Relaxed structures from a DFT study of interstitial Ta in PbZrO3 (Pbam)

They can include metastable forms and reference structures, such as a clean host or a free molecule. Learned potentials proposed many of the starting structures, and made any amorphous part.

A periodic cell (O48Pb16TaZr16, charge +3), relaxed in r2SCAN with forces of up to 0.14 eV/Å left:
81
Lattice="-5.9157 0 8.2202 5.9157 0 8.2202 0 11.8259 0" pbc="T T T"
O 0.098 2.893 1.931
O -0.257 9.078 1.948
Zr 1.479 4.638 2.109
Zr -1.444 7.393 2.052
Ta 1.384 1.491 2.16
O 0.067 6.017 2.232
O 0.048 0.124 2.261
O -1.666 1.774 4.07
O 1.727 4.135 4.148
Pb -1.756 4.414 4.072
O -1.641 7.748 4.128
O 1.325 10.034 4.098
Pb -1.134 10.245 4.186
Pb 1.803 7.436 4.258
Pb 1.646 1.605 4.936
O 0.086 0.061 5.841
O 3.051 5.917 5.793
O -2.738 5.692 5.949
Zr -1.473 1.46 6.072
O 0.167 6.093 6.05
Zr -4.378 10.255 6.136
O 3.224 11.51 6.114
O -2.909 11.739 6.106
Zr 4.395 1.485 6.199
Zr 1.461 4.548 6.201
Zr -1.426 7.378 6.153
Zr 1.556 10.306 6.179
O 0.085 2.961 6.289
O -3.201 8.62 6.345
O 2.67 8.613 6.296
O -0.272 9.098 6.322
O -2.907 2.931 6.47
O 3.247 3.24 6.473
Pb -4.456 1.356 7.499
Pb -1.787 4.483 8.038
O -1.173 1.154 8.21
O 4.605 1.154 8.216
O -4.145 4.782 8.245
O 1.781 4.872 8.233
O -1.775 7.045 8.213
O 4.152 7.163 8.223
Pb -4.172 7.379 8.172
Pb 1.686 7.392 8.247
Pb -1.252 10.333 8.179
Pb 4.643 10.414 8.157
O -4.741 10.502 8.192
O 1.172 10.69 8.2
Pb 1.212 1.423 8.269
Pb 4.219 4.4 8.251
O 3.044 3.075 9.934
O -3.142 8.67 10.046
O -0.212 9.015 9.974
O -3.084 2.794 10.079
O 0.117 2.888 10.11
O 2.693 8.658 10.154
Zr -4.432 10.148 10.231
O 2.83 0 10.349
O -3.131 0.094 10.313
Zr -1.369 1.477 10.274
Zr 4.177 1.458 10.251
Zr 1.435 4.494 10.279
Zr -1.4 7.379 10.282
Zr 1.459 10.288 10.268
O 0.151 6.057 10.436
O -0.017 0.005 10.598
O -2.805 5.788 10.595
O 3.053 5.855 10.636
Pb 1.763 7.434 12.209
Pb 1.239 1.478 12.262
O -1.45 1.767 12.333
O 1.706 4.102 12.328
O -1.6 7.764 12.323
O 1.284 9.966 12.321
Pb -1.735 4.463 12.467
Pb -1.229 10.297 12.463
O 0.133 0.119 14.076
O 0.099 6.009 14.267
Zr 1.43 4.476 14.357
Zr -1.405 7.393 14.402
O 0.125 2.891 14.513
O -0.315 9.148 14.497

A periodic cell (O48Pb16TaZr16, charge +1), relaxed in r2SCAN with forces of up to 0.18 eV/Å left:
81
Lattice="-5.9157 0 8.2202 5.9157 0 8.2202 0 11.8259 0" pbc="T T T"
O 0.133 2.834 2.028
Zr -1.445 7.399 2.025
O -0.163 9.016 1.986
Zr 1.44 4.651 2.057
O 0.117 0.171 2.33
O -0.021 5.955 2.252
Ta 1.466 1.525 2.563
O -1.807 1.806 4.086
O 1.659 4.182 4.093
Pb -1.706 4.414 4.126
O -1.675 7.756 4.111
O 1.38 10.053 4.081
Pb -1.125 10.251 4.159
Pb 1.759 7.371 4.28
Pb 1.431 1.49 5.304
O 3.017 5.895 5.791
O -2.849 5.782 5.889
O 0.237 6.188 5.898
O -0.159 11.639 5.899
Zr 4.343 1.367 6.12
Zr -1.466 1.578 6.101
Zr 1.329 4.465 6.135
Zr -1.398 7.373 6.136
Zr 1.628 10.35 6.12
O 3.568 11.189 6.142
O -2.931 0.006 6.231
Zr -4.335 10.328 6.15
O 3.188 3.199 6.289
O -0.568 3.607 6.294
O 2.68 8.585 6.294
O -0.147 9.005 6.336
O -3.071 8.744 6.424
O -3.091 2.856 6.518
Pb -4.557 1.403 7.676
Pb -1.169 10.412 8.007
Pb 4.147 4.347 8.114
Pb -1.764 4.386 8.142
Pb -4.088 7.418 8.147
Pb 4.623 10.375 8.144
O 4.524 1.176 8.187
O -1.126 1.304 8.176
O -4.273 4.752 8.22
O 1.706 4.766 8.165
O -1.711 6.99 8.181
O 4.198 7.121 8.197
Pb 1.692 7.404 8.188
O -4.746 10.536 8.209
O 1.313 10.704 8.155
Pb 1.37 1.366 8.419
O 3.046 3.06 9.906
O -3.051 8.752 9.925
O -0.118 8.974 9.939
O 0.047 2.97 10.121
O 2.752 8.68 10.074
O -3.072 2.796 10.192
Zr -4.382 10.173 10.212
Zr -1.326 1.466 10.251
Zr 4.24 1.474 10.262
Zr 1.434 4.488 10.267
Zr -1.381 7.389 10.256
Zr 1.506 10.284 10.262
O 2.97 11.762 10.318
O 0.077 0.036 10.439
O -3.112 0.13 10.351
O 0.123 6.031 10.437
O -2.906 5.892 10.543
O 2.969 5.922 10.6
Pb 1.789 7.357 12.211
O -1.302 1.672 12.309
O 1.675 4.067 12.312
O -1.582 7.783 12.296
O 1.385 10.047 12.32
Pb 1.289 1.532 12.363
Pb -1.178 10.225 12.449
Pb -1.8 4.392 12.497
O 0.223 0.174 14.16
O 0.022 5.939 14.182
Zr 1.4 4.44 14.359
Zr -1.407 7.373 14.372
O 0.033 2.888 14.521
O -0.221 9.084 14.466

A periodic cell (O48Pb16TaZr16, charge -1), relaxed in r2SCAN with forces of up to 0.23 eV/Å left:
81
Lattice="-5.9157 0 8.2202 5.9157 0 8.2202 0 11.8259 0" pbc="T T T"
O 0.126 2.842 1.802
O 0.104 0.137 1.914
O -0.116 8.911 1.885
O -0.096 5.86 2.041
Zr 1.467 4.616 2.115
Zr -1.466 7.378 2.109
Zr 1.5 10.176 2.084
O -1.466 1.645 4.145
O 1.19 4.274 4.107
O -1.563 7.683 4.128
O 1.435 10.084 4.124
Pb 1.904 7.378 4.166
Pb -1.533 4.386 4.26
Pb -1.186 10.309 4.348
Pb 1.429 1.552 4.612
O -2.999 5.926 5.73
O 2.948 5.868 5.839
O 0.08 0.014 5.856
O 2.902 2.919 5.89
O 2.855 0.119 6.013
O -2.465 11.261 6.014
Zr -1.548 1.414 6.199
O -2.403 3.423 6.199
Zr -4.43 4.391 6.245
Zr 1.459 4.453 6.174
O -0.157 5.762 6.228
Zr -1.451 7.379 6.176
Zr -4.364 10.405 6.194
Zr 1.569 10.359 6.209
Zr 4.503 1.495 6.26
O 0.22 2.712 6.342
O -3.205 8.607 6.27
O -0.201 9.026 6.293
O 2.854 8.773 6.431
Pb -4.397 1.484 6.994
Pb -1.631 4.525 8.148
Pb 4.773 10.258 8.097
O -1.121 1.093 8.222
Pb 1.336 1.527 8.182
O 4.112 1.6 8.241
O 1.794 4.479 8.227
O -4.094 4.824 8.229
O -1.804 7.042 8.223
O 4.168 7.024 8.228
Pb -4.249 7.553 8.174
O -4.573 10.164 8.219
Pb -1.244 10.419 8.223
O 1.198 10.649 8.23
Pb 4.328 4.284 8.39
Pb 1.793 7.424 8.353
Ta -4.459 1.491 9.571
O 0.125 2.824 10.015
O -0.028 8.815 10.009
O 2.85 8.785 9.955
O -3.066 2.812 10.126
O -3.041 8.75 10.14
O -3.128 0.127 10.196
Zr 4.248 1.424 10.32
Zr -1.342 1.45 10.293
Zr 1.462 4.473 10.316
O -0.061 5.83 10.322
Zr -1.39 7.355 10.283
Zr 1.498 10.285 10.297
O 3.074 3.078 10.371
O 2.911 11.775 10.402
O -0.172 11.635 10.5
O 2.83 5.993 10.561
O -3.02 5.968 10.664
Pb 1.38 1.613 12.228
O -1.154 1.704 12.349
O 1.322 4.021 12.376
O -1.633 7.701 12.356
O 1.248 10.117 12.365
Pb -1.228 10.315 12.418
Pb 1.679 7.322 12.56
Pb -1.44 4.321 12.65
O 0.131 6.023 14.148
O -0.429 11.407 14.291
Zr -1.395 7.328 14.438
O -0.516 3.512 14.581
O -0.102 8.849 14.631

A periodic cell (O48Pb16TaZr16, charge -3, atomic moments summing to 1.4 μB), relaxed in r2SCAN with forces of up to 0.12 eV/Å left:
81
Lattice="-5.9157 0 8.2202 5.9157 0 8.2202 0 11.8259 0" pbc="T T T"
O -0.068 8.855 1.785
O -0.09 3.06 1.885
Ta 1.414 1.485 1.98
Zr -1.469 1.485 2.087
Zr 1.434 4.463 2.086
Zr -1.409 7.401 2.068
Zr 1.493 10.336 2.077
O -0.085 11.733 2.054
O 0.008 5.964 2.342
O -1.92 1.699 4.121
Pb 1.746 7.332 4.067
O -1.666 7.795 4.115
O 1.397 10.004 4.109
O 1.685 4.169 4.158
Pb -1.758 4.451 4.167
Pb -1.172 10.295 4.271
Pb 1.661 1.581 4.751
O -2.95 5.892 5.683
O 2.915 6.005 5.73
O 0.131 0.074 5.819
O 0.008 5.957 5.996
O -2.434 11.235 6.03
O 3.205 11.462 6.011
Zr -1.448 1.427 6.14
Zr 4.304 1.527 6.182
O -0.005 2.976 6.226
Zr 1.425 4.481 6.206
Zr -1.449 7.385 6.197
Zr -4.271 10.325 6.154
Zr 1.546 10.293 6.18
O -3.262 8.559 6.314
O -0.244 9.033 6.268
O 3.363 3.45 6.395
O -2.762 3.223 6.486
O 2.738 8.664 6.465
Pb -4.296 1.405 7.377
Pb 4.774 10.522 8.086
O -1.451 1.192 8.156
O 4.223 1.292 8.207
O 1.715 4.823 8.236
O -4.213 4.866 8.236
O 4.154 7.022 8.229
O -1.754 7.063 8.214
O -4.562 10.395 8.169
O 1.242 10.602 8.186
Pb -1.713 4.322 8.261
Pb 4.233 4.358 8.342
Pb 1.729 7.453 8.301
Pb -4.233 7.551 8.317
Pb -1.262 10.49 8.362
Pb 1.554 1.399 8.551
O -2.914 3.039 10.029
O 0.008 2.959 9.969
O 2.932 2.998 9.957
O -3.096 8.723 10.024
O -0.092 8.918 10.038
O 2.784 8.718 10.057
O 2.836 0.054 10.267
Zr -1.491 1.474 10.303
Zr 1.389 4.439 10.297
Zr -1.42 7.406 10.296
Zr 1.505 10.335 10.278
O -2.926 11.756 10.274
O -0.047 11.785 10.304
O 0.025 5.955 10.497
O -2.954 5.942 10.669
O 2.963 5.868 10.696
O -1.412 1.69 12.346
Pb 1.796 7.365 12.33
O -1.662 7.819 12.336
O 1.357 10.192 12.332
Pb 1.55 1.547 12.37
O 1.644 3.988 12.353
Pb -1.77 4.497 12.482
Pb -1.202 10.378 12.541
O -0.02 5.94 14.154
Zr 1.421 4.512 14.434
Zr -1.465 7.403 14.398
O -0.088 11.755 14.384
O -0.213 9.016 14.469
O 0.113 2.914 14.584

A periodic cell (O48Pb16TaZr16, charge +5), relaxed in r2SCAN with forces of up to 0.16 eV/Å left:
81
Lattice="-5.9157 0 8.2202 5.9157 0 8.2202 0 11.8259 0" pbc="T T T"
O 0.184 3.012 1.719
Zr -1.454 7.485 2.046
O -0.295 9.277 1.971
Zr 1.491 10.416 2.098
O 0.077 6.157 2.312
O 0.26 0.487 2.368
Ta 1.576 2.005 2.556
O 1.631 3.626 3.793
O -1.571 1.787 4.13
Pb -1.758 4.424 4.104
Pb 1.851 7.481 4.134
O -1.64 7.817 4.118
Pb -1.212 10.213 4.175
O 1.301 10.233 4.176
Pb 1.312 1.089 5.044
O 2.898 5.843 5.636
O -2.984 5.932 5.744
O -0.082 5.755 5.986
O -0.144 11.699 6.026
O -3.161 0.149 6.093
Zr 4.408 1.465 6.138
Zr -1.433 7.312 6.143
Zr -4.415 10.284 6.138
O 2.815 0.042 6.247
Zr -1.612 1.493 6.196
Zr 1.456 4.417 6.158
O 3.16 3.107 6.325
Zr 1.511 10.132 6.278
O 0.282 2.669 6.356
O -2.755 3.158 6.447
O 2.812 8.646 6.356
O -3.044 8.811 6.422
O -0.151 8.916 6.371
Pb -4.678 1.293 7.795
O 1.757 4.769 8.149
O -1.213 1.139 8.235
O 4.703 1.181 8.217
Pb -1.688 4.436 8.158
Pb 4.186 4.35 8.206
O -4.143 4.942 8.17
O 4.161 7.042 8.216
O -1.784 7.072 8.227
Pb -4.128 7.639 8.189
Pb -1.24 10.332 8.172
Pb 4.671 10.387 8.151
O -4.741 10.643 8.25
Pb 1.732 7.322 8.293
O 1.17 10.604 8.254
Pb 1.276 1.434 8.386
O -2.947 2.964 9.859
O 0.093 2.958 10.028
O 3.098 3.082 9.967
O 2.713 8.677 10.075
O -3.144 8.87 10.117
O -0.243 9.094 10.138
Zr -4.469 4.833 10.151
Zr -1.317 1.474 10.281
Zr 4.308 1.466 10.283
Zr 1.463 4.478 10.282
Zr -1.377 7.409 10.268
Zr 1.543 10.328 10.277
O 3.026 11.761 10.341
O 0.128 6.046 10.386
O -3.157 0.369 10.456
O 0.076 0.06 10.571
O 3.022 5.926 10.606
O -2.895 5.935 10.699
Pb 1.765 7.354 12.239
O -1.531 1.774 12.315
O 1.69 4.06 12.299
O -1.604 7.789 12.33
O 1.293 10.036 12.335
Pb -1.147 10.222 12.261
Pb 1.368 1.496 12.438
Pb -1.659 4.417 12.44
O -0.117 5.77 14.134
O -0.027 11.813 14.174
O 0.232 2.766 14.436
Zr 1.446 4.484 14.358
Zr -1.396 7.344 14.387
O -0.132 8.928 14.601

A periodic cell (O48Pb16TaZr16, charge -2, atomic moments summing to 0.8 μB), relaxed in r2SCAN with forces of up to 0.12 eV/Å left:
81
Lattice="-5.9157 0 8.2202 5.9157 0 8.2202 0 11.8259 0" pbc="T T T"
O 0.108 2.86 1.837
O -0.125 8.899 1.861
O 0.108 0.106 1.984
O -0.092 5.87 2.038
Zr 1.464 4.564 2.098
Zr -1.462 7.369 2.101
Zr 1.494 10.216 2.078
O -1.452 1.661 4.144
O 1.157 4.308 4.118
Pb 1.883 7.355 4.11
O -1.557 7.686 4.126
O 1.408 10.031 4.127
Pb -1.529 4.359 4.226
Pb -1.185 10.311 4.322
Pb 1.418 1.56 4.621
O -3 5.924 5.725
O 0.077 0.006 5.838
O 2.939 5.875 5.842
O 2.901 2.923 5.88
O 2.866 0.108 5.979
O -2.466 11.264 6
Zr -1.559 1.414 6.19
O -2.407 3.422 6.185
Zr -4.432 4.384 6.237
Zr 1.456 4.462 6.171
Zr -1.463 7.377 6.171
Zr -4.363 10.411 6.191
Zr 1.573 10.357 6.192
O 0.215 2.715 6.349
O -0.169 5.76 6.261
O -3.209 8.608 6.267
O -0.208 9.022 6.316
O 2.865 8.789 6.461
Pb -4.397 1.485 7.034
Pb -1.626 4.545 8.139
Pb 4.769 10.239 8.093
O -1.09 1.072 8.206
Pb 1.326 1.544 8.219
O 4.107 1.607 8.228
O 1.801 4.474 8.225
O -4.091 4.83 8.221
O -1.811 7.047 8.222
O 4.16 7.016 8.222
Pb -4.266 7.56 8.199
O -4.563 10.155 8.217
Pb -1.221 10.393 8.213
O 1.202 10.642 8.221
Pb 1.793 7.439 8.348
Pb 4.333 4.277 8.39
Ta -4.389 1.487 9.627
O 2.848 8.79 9.946
O 0.141 2.812 10.005
O -0.044 8.833 10.012
O -3.068 8.729 10.143
Zr -1.427 1.455 10.24
O -3.074 0.056 10.347
Zr 4.311 1.432 10.299
O -3.026 2.907 10.274
Zr 1.455 4.464 10.309
O -0.071 5.83 10.306
Zr -1.403 7.359 10.285
Zr 1.507 10.312 10.295
O 3.068 3.067 10.379
O 2.931 11.788 10.405
O -0.117 11.677 10.519
O 2.823 5.991 10.565
O -3.036 5.974 10.659
Pb 1.345 1.601 12.177
O -1.144 1.719 12.343
O 1.303 4.031 12.372
O -1.637 7.702 12.354
O 1.266 10.101 12.363
Pb -1.225 10.357 12.367
Pb -1.452 4.287 12.614
Pb 1.675 7.317 12.56
O 0.133 6.029 14.158
O -0.416 11.411 14.264
Zr -1.404 7.324 14.424
Zr -1.403 1.493 14.463
O -0.517 3.511 14.572
O -0.109 8.849 14.645

A periodic cell (O48Pb16TaZr16, atomic moments summing to 0.7 μB), relaxed in r2SCAN with forces of up to 0.24 eV/Å left:
81
Lattice="-5.9157 0 8.2202 5.9157 0 8.2202 0 11.8259 0" pbc="T T T"
O 0.13 2.831 1.843
O 0.089 0.114 1.925
O -0.11 8.917 1.866
Zr 1.451 4.614 2.123
O -0.121 5.846 2.073
Zr -1.47 7.38 2.1
O -1.445 1.632 4.147
O 1.213 4.263 4.111
O -1.586 7.712 4.126
O 1.431 10.062 4.122
Pb 1.895 7.378 4.179
Pb -1.573 4.304 4.282
Pb -1.133 10.251 4.294
Pb 1.409 1.568 4.6
O -2.996 5.88 5.719
O 2.948 5.864 5.847
O 0.139 0.039 5.875
O 2.844 2.88 5.908
O 2.958 0.063 5.979
O -2.39 11.189 6.009
Zr -1.538 1.344 6.187
O -2.573 3.288 6.248
Zr 1.44 4.462 6.176
O -0.173 5.752 6.229
Zr -1.449 7.363 6.173
Zr -4.272 10.365 6.185
Zr 1.598 10.37 6.206
Zr 4.478 1.564 6.251
O 0.148 2.744 6.325
O -3.236 8.552 6.283
O -0.196 9.007 6.294
O 2.826 8.744 6.431
Pb -4.379 1.515 7.016
Pb -1.68 4.494 8.126
Pb 4.836 10.327 8.118
O -1.138 1.082 8.222
Pb 1.31 1.557 8.167
O 4.156 1.612 8.242
O 1.796 4.447 8.227
O -4.151 4.803 8.218
O -1.824 7.029 8.219
O 4.186 7.016 8.221
Pb -4.23 7.493 8.207
O -4.561 10.225 8.207
Pb -1.205 10.367 8.245
O 1.205 10.636 8.225
Pb 1.785 7.458 8.33
Pb 4.306 4.345 8.409
Ta -4.461 1.483 9.646
O 2.862 8.789 9.94
O 0.152 2.79 10.007
O -0.012 8.799 9.999
O -3.047 2.824 10.118
O -3.025 8.753 10.113
O -3.129 0.127 10.24
Zr -1.341 1.435 10.291
Zr 4.243 1.424 10.316
Zr 1.452 4.482 10.305
O -0.09 5.803 10.326
Zr -1.39 7.353 10.286
Zr -4.393 10.166 10.301
Zr 1.509 10.285 10.294
O 3.065 3.073 10.418
O 2.896 11.791 10.391
O -0.167 11.626 10.525
O -3.042 5.979 10.633
O 2.837 5.979 10.559
Pb 1.362 1.63 12.182
O -1.147 1.752 12.341
O -1.653 7.701 12.346
O 1.273 4.027 12.367
O 1.296 10.107 12.366
Pb 1.693 7.32 12.529
Pb -1.155 10.341 12.532
Pb -1.493 4.341 12.585
O 0.159 6.103 14.146
Zr 1.407 4.437 14.434
Zr -1.407 7.359 14.434
O -0.199 11.607 14.352
O -0.599 3.602 14.563
O -0.164 8.953 14.559

A periodic cell (O48Pb16TaZr16, charge +2, atomic moments summing to 0.7 μB), relaxed in r2SCAN with forces of up to 0.45 eV/Å left:
81
Lattice="-5.9157 0 8.2202 5.9157 0 8.2202 0 11.8259 0" pbc="T T T"
O 0.104 2.905 1.968
Zr -1.441 7.396 2.046
O -0.247 9.07 1.97
Zr 1.462 4.622 2.084
O 0.078 0.111 2.252
Ta 1.436 1.493 2.307
O 0.055 6.009 2.255
O -1.747 1.763 4.086
O 1.718 4.111 4.146
Pb -1.749 4.402 4.064
O -1.656 7.747 4.124
O 1.335 10.058 4.094
Pb 1.794 7.407 4.233
Pb -1.122 10.248 4.156
Pb 1.564 1.609 4.976
O 3.03 5.945 5.754
O 0.01 0.004 5.879
O -2.738 5.682 5.937
O 0.187 6.104 6.018
Zr -1.516 1.463 6.089
Zr -1.423 7.366 6.149
Zr -4.382 10.272 6.14
O 3.271 11.454 6.111
Zr 4.351 1.481 6.169
Zr 1.448 4.53 6.195
Zr 1.558 10.297 6.165
O -2.948 11.765 6.162
O 2.674 8.611 6.309
O -0.245 9.064 6.319
O -0.074 3.099 6.373
O 3.312 3.317 6.433
O -3.192 8.633 6.35
O -2.959 2.908 6.526
Pb -4.54 1.362 7.577
Pb -1.761 4.397 8.035
O -1.155 1.156 8.208
O 4.595 1.182 8.196
O -4.19 4.797 8.239
O 1.788 4.867 8.224
O -1.765 7.051 8.206
O 4.168 7.146 8.217
Pb -4.151 7.386 8.18
Pb 1.685 7.393 8.233
Pb -1.232 10.345 8.16
Pb 4.62 10.442 8.151
O -4.758 10.492 8.191
O 1.201 10.683 8.19
Pb 1.227 1.415 8.283
Pb 4.236 4.39 8.253
O 3.038 3.054 9.93
O -3.125 8.682 10.024
O -0.193 9.015 9.979
O -3.058 2.816 10.068
O 0.082 2.928 10.057
O 2.692 8.64 10.145
Zr -4.413 10.165 10.219
O -3.09 0.058 10.26
Zr -1.369 1.47 10.265
Zr 4.216 1.463 10.262
Zr 1.433 4.481 10.274
Zr -1.394 7.377 10.271
Zr 1.484 10.306 10.264
O 2.944 11.754 10.293
O 0.15 6.051 10.428
O 0.043 0.034 10.543
O -2.849 5.832 10.61
O 3.052 5.848 10.642
Pb 1.774 7.435 12.191
Pb 1.214 1.509 12.324
O -1.322 1.767 12.323
O 1.689 4.088 12.324
O -1.592 7.786 12.312
O 1.312 9.998 12.316
Pb -1.75 4.454 12.472
Pb -1.231 10.276 12.459
O 0.133 0.131 14.119
O 0.076 5.988 14.246
Zr 1.429 4.467 14.364
Zr -1.409 7.393 14.394
O 0.13 2.877 14.521
O -0.314 9.146 14.467

A periodic cell (O48Pb16TaZr16, charge +4, atomic moments summing to 0.8 μB), relaxed in r2SCAN with forces of up to 0.11 eV/Å left:
81
Lattice="-5.9157 0 8.2202 5.9157 0 8.2202 0 11.8259 0" pbc="T T T"
O 0.134 2.886 1.927
O -0.296 9.121 1.914
Ta 1.428 1.483 2.045
Zr 1.471 4.648 2.098
Zr -1.451 7.393 2.053
O 0.082 6.044 2.192
O 0.083 0.143 2.323
O -1.616 1.779 4.085
O 1.691 4.19 4.132
Pb -1.759 4.41 4.066
O -1.624 7.756 4.121
O 1.283 9.994 4.102
Pb 1.814 7.45 4.247
Pb -1.154 10.241 4.176
Pb 1.561 1.622 4.89
O 0.074 0.069 5.86
O 3.105 5.832 5.863
O -2.714 5.687 5.957
O 2.995 11.779 6.043
Zr -1.481 1.457 6.099
O 0.167 6.106 6.065
Zr -4.382 10.243 6.149
O -2.928 11.754 6.142
Zr 4.445 1.468 6.207
Zr 1.431 4.551 6.184
Zr -1.427 7.395 6.15
Zr 1.528 10.315 6.184
O 0.105 2.928 6.302
O -3.195 8.622 6.342
O 2.703 8.652 6.29
O -0.278 9.117 6.324
O 3.04 3.003 6.386
O -2.914 2.929 6.468
Pb -4.438 1.369 7.432
Pb -1.786 4.513 8.036
O 4.64 1.139 8.236
O -1.164 1.152 8.228
Pb 4.157 4.391 8.202
O -4.131 4.795 8.24
O 1.786 4.837 8.226
O -1.77 7.062 8.217
O 4.149 7.134 8.226
Pb -4.188 7.377 8.17
Pb 1.701 7.396 8.231
Pb -1.255 10.345 8.198
Pb 4.676 10.369 8.187
O -4.746 10.508 8.212
O 1.168 10.656 8.213
Pb 1.24 1.436 8.29
O 3.078 3.085 9.96
O -3.054 2.805 10.108
O 0.168 2.854 10.125
O -3.169 8.642 10.094
O 2.689 8.652 10.145
O -0.247 9.049 10.061
O -3.111 0.083 10.309
Zr -1.347 1.475 10.29
Zr 4.2 1.458 10.264
Zr 1.445 4.496 10.28
Zr -1.399 7.367 10.272
Zr -4.432 10.141 10.25
Zr 1.48 10.29 10.263
O 2.832 0.016 10.368
O 0.161 6.057 10.43
O -0.005 -0.001 10.611
O -2.781 5.768 10.584
O 3.064 5.849 10.626
Pb 1.263 1.494 12.232
Pb 1.753 7.428 12.207
O -1.418 1.777 12.337
O 1.709 4.104 12.328
O -1.601 7.736 12.333
O 1.268 9.965 12.329
Pb -1.753 4.452 12.418
Pb -1.181 10.226 12.381
O 0.14 0.112 14.115
O 0.147 6.047 14.267
Zr 1.438 4.495 14.353
Zr -1.396 7.383 14.408
O -0.295 9.129 14.519
O 0.097 2.936 14.552

A periodic cell (O48Pb16TaZr16, charge +5), relaxed in r2SCAN with forces of up to 0.34 eV/Å left:
81
Lattice="-5.9157 0 8.2202 5.9157 0 8.2202 0 11.8259 0" pbc="T T T"
Zr -1.324 1.545 2.035
O 0.338 2.723 1.956
Zr 1.283 4.528 2.122
O -0.099 8.865 2.161
O -0.214 5.762 2.32
O -0.165 11.654 2.292
Pb 1.653 7.66 3.948
Pb -1.136 10.291 3.964
O -1.758 1.836 4.052
O 1.715 4.159 4.133
O -1.862 7.312 4.098
O 1.433 10.047 4.098
Pb 1.683 1.514 4.314
Pb -1.603 4.685 4.36
O -0.02 11.726 5.682
Zr -1.448 1.278 5.937
O -0.108 5.86 5.943
O -3.094 0.135 6.091
O 2.87 0.14 6.061
O -3.005 5.848 6.141
Zr -1.414 7.494 6.106
Zr -4.391 10.424 6.144
Zr 1.478 4.471 6.159
Zr 4.41 7.399 6.192
O -3.172 8.728 6.24
Zr 1.57 10.382 6.154
O 2.823 8.77 6.33
O -0.133 9.002 6.25
O 0.121 2.761 6.357
O 3.062 3.044 6.569
O 2.853 5.891 6.633
O -2.362 2.933 6.879
O -0.931 1.073 8.22
O 4.47 1.142 8.218
Pb 2.06 1.376 8.216
Pb -4.145 1.846 8.219
Ta -0.695 2.989 8.217
O 0.837 4.299 8.218
O -4.419 4.496 8.218
Pb 4.245 4.506 8.217
Pb -2.189 5.226 8.219
O -1.677 7.447 8.218
Pb 1.699 7.441 8.218
O 4.585 7.469 8.218
Pb -4.4 7.823 8.218
O -4.741 10.217 8.218
Pb -1.111 10.244 8.216
Pb 4.694 10.319 8.221
O 1.218 10.561 8.217
O -2.367 2.933 9.562
O 2.853 5.893 9.803
O 3.061 3.043 9.869
O 0.116 2.766 10.081
O 2.822 8.771 10.104
Zr 4.41 7.398 10.244
O -3.174 8.729 10.197
O -0.136 9.007 10.182
O -3.094 0.132 10.348
Zr 1.48 4.473 10.276
O -3.006 5.851 10.297
Zr -1.415 7.496 10.329
Zr -4.391 10.424 10.292
Zr 1.569 10.382 10.282
O 2.868 0.14 10.376
Zr -1.449 1.279 10.498
O -0.106 5.864 10.492
O -0.019 11.729 10.76
Pb 1.678 1.512 12.123
Pb -1.602 4.681 12.069
O 1.713 4.16 12.303
O -1.86 7.314 12.337
O 1.434 10.045 12.338
O -1.757 1.836 12.385
Pb 1.653 7.658 12.494
Pb -1.133 10.287 12.472
O -0.218 5.758 14.119
O -0.165 11.653 14.144
Zr 1.282 4.527 14.315
O -0.097 8.862 14.276
Zr -1.321 1.545 14.401
O 0.341 2.72 14.481

A periodic cell (O48Pb16TaZr16, charge -3), relaxed in r2SCAN with forces of up to 0.24 eV/Å left:
81
Lattice="-5.9157 0 8.2202 5.9157 0 8.2202 0 11.8259 0" pbc="T T T"
O -0.145 9.075 1.713
Zr -1.461 1.466 2.041
O -0.348 3.32 1.982
O 0.166 6.112 2.048
Zr -1.38 7.367 2.036
O 0.008 11.813 2.744
Pb -1.316 4.264 3.947
O -1.214 1.896 4.105
O 1.126 4.305 4.106
O -1.454 7.533 4.094
Pb 1.804 7.595 4.067
O 1.334 9.947 4.113
Pb 1.278 1.462 4.205
Pb -1.229 10.352 4.155
O -2.759 11.626 5.732
O 0.148 0.098 5.891
O 2.784 2.819 5.957
O 3.111 5.778 6.022
O -3.186 8.631 6.018
O 3.093 11.729 6.01
Zr -1.537 1.448 6.146
Zr -4.41 4.519 6.147
Zr 1.571 4.463 6.092
O -2.869 5.841 6.096
Zr -1.42 7.354 6.135
Zr 1.545 10.378 6.147
O -3.051 2.891 6.16
O 2.756 8.662 6.165
Zr -4.374 10.428 6.183
O -0.213 9.062 6.301
O 0.073 5.963 6.446
O -0.079 3.018 6.453
Pb -5.282 0.698 8.217
O -1.581 1.296 8.218
Pb 1.471 1.832 8.219
O 3.843 1.928 8.218
Ta -3.392 2.444 8.214
Pb 4.521 4.24 8.218
O -4.417 4.306 8.217
O 1.613 4.279 8.218
Pb -0.948 4.565 8.22
O 4.133 7.347 8.219
Pb -4.158 7.641 8.22
O -1.725 7.613 8.218
Pb 1.749 7.619 8.218
O -3.799 9.934 8.219
Pb -1.321 10.111 8.218
Pb 4.533 10.195 8.218
O 1.478 10.261 8.218
O -0.08 3.019 9.984
O 0.074 5.964 9.985
O -0.213 9.061 10.135
Zr -1.538 1.449 10.291
O -3.054 2.889 10.269
Zr -4.41 4.521 10.287
Zr 1.572 4.464 10.344
O -2.867 5.839 10.332
Zr -1.418 7.355 10.301
O 2.758 8.662 10.272
Zr -4.375 10.428 10.253
Zr 1.544 10.377 10.291
O 3.112 5.779 10.42
O -3.182 8.632 10.42
O 3.088 11.731 10.427
O 0.145 0.099 10.546
O 2.785 2.821 10.479
O -2.762 11.631 10.708
Pb 1.275 1.459 12.23
O -1.216 1.899 12.331
O 1.122 4.315 12.328
O -1.456 7.524 12.343
O 1.332 9.948 12.324
Pb -1.231 10.354 12.283
Pb 1.802 7.593 12.372
Pb -1.316 4.271 12.492
O 0.009 11.816 13.688
Zr -1.461 1.468 14.394
O 0.166 6.112 14.394
Zr -1.379 7.367 14.402
O -0.347 3.321 14.452
O -0.148 9.077 14.723
